Simulation summary

Calculations on BaAgPdF$_{6}$ (P1, no. 1) with HSE06 hybrid DFT yield a calculated band-gap energy of 2.7 eV.
With HSE06 hybrid DFT, we obtain for Rb$_{2}$YP$_{2}$S$_{7}$ (C2, no. 5) a calculated band-gap energy of 3.2 eV.
With HSE06 hybrid DFT, we obtain for Rb$_{2}$CuBr$_{2}$Cl$_{2}$ (Cmce, no. 64) a calculated band-gap energy of 2.4 eV. Measurements on it find an optical gap of 1.88 eV (powder, called the band gap by the source).
Calculations on CaAu$_{2}$F$_{12}$ (C2, no. 5) with r2SCAN+rVV10 yield a calculated band-gap energy of 2.5 eV.
Calculations on Sn$_{5}$GeSe$_{6}$ (C2/m, no. 12) with HSE06 hybrid DFT yield a calculated band-gap energy of 0.0 eV.
With HSE06 hybrid DFT, we obtain for CsCeCo$_{2}$Br$_{8}$ (R-3, no. 148) a calculated band-gap energy of 3.6 eV.
Calculations on NaMnPuCl$_{6}$ (P-31c, no. 163) with HSE06 hybrid DFT yield a calculated band-gap energy of 3.6 eV.
Calculations on In2GaI8 (C2/m) with r2SCAN+rVV10 yield a calculated band-gap energy of 0.2 eV.
Calculations on TlPaNpO$_{6}$ (Imma, no. 74) with HSE06 hybrid DFT yield a calculated band-gap energy of 3.7 eV.
Calculations on Cd(BF$_{4}$)I (C2/m, no. 12) with HSE06 hybrid DFT yield a calculated band-gap energy of 4.1 eV.
With r2SCAN meta-GGA, we obtain for UPd2Rb2S4 (C2/m) a calculated band-gap energy of 0.0 eV.
With HSE06 hybrid DFT, we obtain for TaNbCSe2 (P3m1) a calculated band-gap energy of 0.0 eV.
Calculations on K3SiS3 (C2/m) with HSE06 hybrid DFT yield a calculated band-gap energy of 4.0 eV.
With HSE06 hybrid DFT, we obtain for KNa$_{2}$LaBr$_{6}$ (R3, no. 146) a calculated band-gap energy of 5.8 eV.
Calculations on La8Ru2In (C2/m) with r2SCAN meta-GGA yield a calculated band-gap energy of 0.0 eV.
With HSE06 hybrid DFT, we obtain for PbSn$_{3}$Po$_{4}$ (Cmmm, no. 65) a calculated band-gap energy of 0.0 eV.
Calculations on KBaAmO4 (I4mm) with HSE06 hybrid DFT yield a calculated band-gap energy of 3.1 eV.
Calculations on Sr$_{3}$Au$_{2}$Al$_{9}$ (Immm, no. 71) with r2SCAN meta-GGA yield a calculated band-gap energy of 0.0 eV.
Calculations on Ca$_{4}$SbBr$_{5}$ (C2/m, no. 12) with r2SCAN+rVV10 yield a calculated band-gap energy of 1.6 eV.
With HSE06 hybrid DFT, we obtain for BaLaCuS3 (Pnma) a calculated band-gap energy of 1.9 eV.
With r2SCAN+rVV10, we obtain for Cs$_{3}$Ac$_{3}$PaS$_{8}$ (R-3m, no. 166) a calculated band-gap energy of 0.6 eV.
Calculations on La$_{2}$Ce$_{3}$AcN$_{6}$ (C2/m, no. 12) with HSE06 hybrid DFT yield a calculated band-gap energy of 0.0 eV.
With HSE06 hybrid DFT, we obtain for LaInBr$_{4}$ (R-3m, no. 166) a calculated band-gap energy of 3.6 eV.
With HSE06 hybrid DFT, we obtain for NaCaVO4 (Cmcm) a calculated band-gap energy of 5.3 eV.
Calculations on Ba$_{4}$HoPt$_{3}$O$_{12}$ (C2/m, no. 12) with HSE06 hybrid DFT (remark: 4f levels left out) yield a calculated band-gap energy of 0.0 eV.
Calculations on TaNi$_{2}$Ir (P4/mmm, no. 123) with r2SCAN meta-GGA yield a calculated band-gap energy of 0.0 eV.
Calculations on Ba$_{4}$CoI$_{2}$O$_{12}$ (R-3m, no. 166) with r2SCAN meta-GGA yield a calculated band-gap energy of 1.4 eV.
With r2SCAN meta-GGA, we obtain for Y$_{3}$ScPt$_{12}$ (P4/mmm, no. 123) a calculated band-gap energy of 0.0 eV.
With HSE06 hybrid DFT, we obtain for CmRe$_{2}$O$_{8}$ (Fm-3m, no. 225) a calculated band-gap energy of 0.0 eV.
Calculations on Sr$_{5}$As$_{3}$F (I4/mcm, no. 140) with HSE06 hybrid DFT yield a calculated band-gap energy of 1.4 eV.
Calculations on RbLiGe (C2/m, no. 12) with HSE06 hybrid DFT yield a calculated band-gap energy of 0.0 eV.
With HSE06 hybrid DFT, we obtain for Na$_{2}$NiS$_{2}$ (Cmc2$_{1}$, no. 36) a calculated band-gap energy of 2.4 eV.